First-principles data

L10 FePt [P4/mmm], at 2 GPa / OFR2 / total magnetic moment per atom: 1.63 μB/atom [experiment: FePt (P4/mmm) at ambient pressure: net moment 1.7 μB/atom]
BaLuCuFeO5 [P4mm], -0.75% uniaxial strain along [110] / HSE06 (remark: not the ground state) / total magnetic moment per atom: 0.56 μB/atom
CrZn [#129], spins parallel / PBEsol / total magnetic moment per atom: 0.00 μB/atom
Fe5CoGa2 [Pbam], -1.5% uniaxial strain along [100] / PBEsol / total magnetic moment per atom: 1.63 μB/atom
NbCoSe2 [P-4m2], +2.4% biaxial strain in the (001) plane / rVV10+SOC / total magnetic moment per atom: 0.10 μB/atom
Cr$_{2}$Co [#227], on the lattice of Cr2Ru / PBEsol / total magnetic moment per atom: 0.21 μB/atom
TiBi$_{2}$FeO$_{6}$ [#146] / PBEsol / total magnetic moment per atom: 0.40 μB/atom
perovskite TlMnF$_{3}$, +2% uniaxial strain along [001], other dimensions held / LDA+U / total magnetic moment per atom: 0.00 μB/atom
ScNi5 [P6/mmm] / PBEsol / total magnetic moment per atom: 0.22 μB/atom
Ba$_{3}$MnSb$_{2}$O$_{6}$ [#164] / HSE12s / total magnetic moment per atom: 0.37 μB/atom
V5Te4 [I4/m], +1.5% shear strain between [001] and [110] / r²SCAN (remark: doubtful: the cells may be in different spin or electronic states, so their differences needn't come from the stated change) / total magnetic moment per atom: 0.17 μB/atom
Fe$_{14}$AlSn [#65], +2% biaxial strain in the (010) plane, other dimensions held / PBEsol / total magnetic moment per atom: 1.94 μB/atom
NiCo6Al [P4/mmm] / HSE06 / total magnetic moment per atom: 1.46 μB/atom
Fe4Ni2GaSn [P-4m2] / MS-B86bl / total magnetic moment per atom: 1.28 μB/atom
L21 MnCo$_{2}$Al, +1.5% biaxial strain in the (001) plane / r²SCAN / total magnetic moment per atom: 1.17 μB/atom [experiment: unstrained MnCo2Al (Fm-3m): saturation moment per atom 1.018 μB]
NiAlAsSe [R3m], on the lattice of ZnAlAsSe / HSE06 (remark: doubtful) / total magnetic moment per atom: 0.40 μB/atom